LDA gives FeMnS2 (P-4m2) (under biaxial strain of -1% in the (001) plane) (remark: not the ground state; doubtful) an energy relative to the unstrained cell of 0.930 meV/atom and a mean in-plane stress, positive in tension of -1.249 GPa.
r²SCAN gives Fe2S3 (R-3c) a density of 5.043 g/cm³, a mean distance to the nearest neighbour of 2.244 Å, a lattice constant a of 5.818 Å, a lattice constant c of 14.01 Å and a mean distance from the S site to its 4 nearest neighbours of 2.249 Å. Measurements on Fe2S3 (phase not stated) find a density of 4.3 g/cm³ (293 K).
WC gives a sheet of Mo2WS6 an electron affinity of 4.25 eV.
evGW0@r2SCAN gives BaSbSe2F (P2_1/c) a computed smallest direct gap of 2.579 eV.
PBEsol predicts that Bi2UY (P4/mmm) has a lattice constant a of 4.415 Å, a lattice constant c of 6.225 Å, a density of 10.20 g/cm³ and a mean distance to the nearest neighbour of 3.112 Å.
LDA gives Mg4Au3Sb (I4/mmm) a density of states within about 0.2 eV of the Fermi level of 0.246 states/eV per atom.
HSE06 predicts that BaNiO2 (Cmcm) (+2.4% biaxial strain in the (100) plane) has a lattice constant a of 5.690 Å, a lattice constant b of 9.359 Å, a lattice constant c of 4.902 Å, a density of 5.801 g/cm³, a mean distance to the nearest neighbour of 2.079 Å and a shortest distance from Ni to its first shell of neighbours of 1.883 Å. Measurements on BaNiO2 (Cmcm) find a = 5.735, b = 9.19, c = 4.755 Å (diffraction, on the paper's own axes).
PBEsol predicts that SnZnMn6N2 (P4/mmm) has a volume of 10.8 Å³ per atom.